When β-ZrSi (Cmcm) (+2% biaxial strain in the (010) plane) is calculated with OFR2, the average DOS within approximately ±0.2 eV of the Fermi level is 0.308 states/eV per atom, the E_strained − E_unstrained is 13.62 meV/atom and the direction-averaged in-plane stress σ_ip (positive for tension) is 6.061 GPa. We ran HISS+SOC on ordered CdS0.25Te0.75 (No. 38) and found that its computed minimum direct band gap is 1.137 eV. When HfGeO4 (No. 88) is calculated with optB88-vdW, the computed E_g is 4.33 eV. When rock salt ZrN (+2.4% uniaxial strain parallel to [001]) is calculated with HSE06, the V/N is 12.1 Å³ per atom. In experiments on unstrained ZrN (Fm-3m), the volume is 11.99 Å³/atom (diffraction). We ran MACE-MPA-0 (machine-learned potential) on PbB2SnO6 (No. 148) and found that its enthalpy of formation is -2.14 eV atom⁻¹. When CaMgAsO4F (C2/c) is calculated with rMS-RPBEl, the computed minimum direct band gap is 4.404 eV. When KRb3Sr4Bi4 (No. 107) (ε_biax = +2.4% in the (001) plane) is calculated with HSE06, the lattice constant a is 8.299 Å, the c is 17.07 Å, the crystallographic density D_x is 4.187 g/cm³, the nearest-neighbor distance averaged over all atoms is 3.478 Å, the smallest first-neighbour distance of strontium is 3.384 Å and the longest Sr–X distance (X = first-shell neighbor) is 3.408 Å. When InGaAlVAs4 (Pm) is calculated with LDA, the magnetic moment per atom is 0.25 μ_B/atom. We ran r²SCAN on 4H-ZnS (No. 186) (+2% [11-20] uniaxial strain, lateral dimensions fixed) and found that its ε_s is 8.7. As measured, unstrained ZnS (phase not stated) has a static permittivity of 8.3 (300 K). We ran OFR2 on HfZr3W4N4 (I4mm) and found that its average DOS within approximately ±0.4 eV of the Fermi level is 0.426 states/eV per atom. We ran PBEsol+SOC on PtAl4 (R-3m) (on the lattice of NiAl4) and found that its average DOS within approximately ±0.2 eV of the Fermi level is 0.356 states/eV per atom. We ran HSE06 on RbBa2TaO5 (No. 71) (ε_biax = -1.6% in the (010) plane) and found that its computed minimum direct band gap is 4.968 eV. We ran HSE06 on Al2In2PAs3 (C2/m) (+2.4% biaxial strain in the (001) plane) and found that its V/N is 20.5 Å³ per atom. We ran HSE06 on Li2PdSb (No. 216) and found that its computed E_g is 0.00 eV. When K2Cu2SeS (No. 12) is calculated with LDA (remark: doubtful: it includes the strain energy of another functional's geometry), the enthalpy of formation is -0.73 eV atom⁻¹. We ran HSE06 on V2Si (No. 140) and found that its V/N is 12.9 Å³ per atom. When CrAuTe4 (No. 10) is calculated with optPBE-vdW (remark: not the ground state), the average DOS within approximately ±0.2 eV of the Fermi level is 0.305 states/eV per atom, the spin polarization near the Fermi level is -27.38 % and the maximum site-projected spin moment is 2.922 Bohr magnetons. When GeBi4Te7 (P-3m1) (-2.4% uniaxial strain along [11-20], other dimensions held) is calculated with GFN1-xTB (tight binding), the E_strained − E_unstrained is 5.898 meV/atom and the uniaxial stress (tension positive) is -2.855 GPa. When Mn3Rh (No. 221) (+2.25% biaxial strain parallel to (001), zero out-of-plane strain) is calculated with HSE06, the average DOS within approximately ±0.2 eV of the Fermi level is 0.306 states/eV per atom, the spin polarization near the Fermi level is -38.87 % and the maximum site-projected spin moment is 3.889 Bohr magnetons. When unstrained Mn3Rh (phase not stated) is measured, the ordered moment is 3.6 μB (for Mn, 77 K, neutron diffraction). When B4NP2As (No. 160) is calculated with PET-OMat-S (machine-learned potential), the stiffness matrix element C44 is 117.5 GPa, the ν_VRH is 0.339, the Vickers hardness (empirical model) is 8.721 GPa, the longitudinal sound velocity v_l (polycrystalline) is 8.005 km/s, the S-wave velocity of the polycrystalline material is 3.953 km/s and the Debye temperature from elastic constants is 595.8 K. When Mo2Ru3Ni (P3m1) is calculated with GGA-PBEsol, the average DOS within approximately ±0.2 eV of the Fermi level is 1.053 states/eV per atom, the polycrystalline shear modulus in the Voigt-Reuss-Hill approximation is 122.2 GPa, the aggregate Young's modulus Y (VRH) is 321.8 GPa, the stiffness matrix element C11 is 448.1 GPa, the stiffness matrix element C12 is 246.8 GPa and the stiffness matrix element C13 is 180.1 GPa. When CaMnCl6 (C2) is calculated with r2SCAN+rVV10, the electron effective mass m* is 1.66 m_0. When LaPd4Zn (No. 65) (ε_biax = -3% in the (100) plane) is calculated with PET-OMat-S (machine-learned potential), the lowest optical-branch frequency at the BZ center (negative for an imaginary mode) is 56.30 cm⁻¹. When VTaNb (No. 107) is calculated with HSE06 (remark: without LO-TO splitting), the maximum zone-center phonon frequency (no LO-TO splitting) is 215 cm⁻¹. When K3OBr (Pm-3m) is calculated with PET-OMAD-S+D3(BJ) (machine-learned potential), the V/N is 25.9 Å³ per atom. When HfMoNiSi2 (No. 119) (fixed HfCoNiSi2 cell) is calculated with HSE12, the computed E_g is 0.00 eV. When Ag4Cd2Si2SeS7 (Pm) is calculated with r²SCAN, the enthalpy of formation is -0.57 eV atom⁻¹. When InGa2N2Sb (No. 44) is calculated with LDA, the average DOS within approximately ±0.4 eV of the Fermi level is 0.201 states/eV per atom. When Ni2CuIn (I4/mmm) is calculated with HSE06, the V/N is 13.1 Å³ per atom. When Mn6InGaC2 (Fm-3m) (-1% uniaxial strain along [001]) is calculated with GGA-PBEsol, the magnetic moment per atom is 0.80 μ_B/atom. When La3AlO (No. 221) (sheared by +1.12% between the [110] and [001] axes) is calculated with r²SCAN, the nearest-neighbor distance averaged over all atoms is 2.725 Å, the smallest first-neighbour distance of aluminum is 3.549 Å and the longest Al–X distance (X = first-shell neighbor) is 3.577 Å. We ran GGA-PBEsol on Ba2PtZn (No. 38) (fixed Sr2PtZn cell) and found that its computed E_g is 0.00 eV.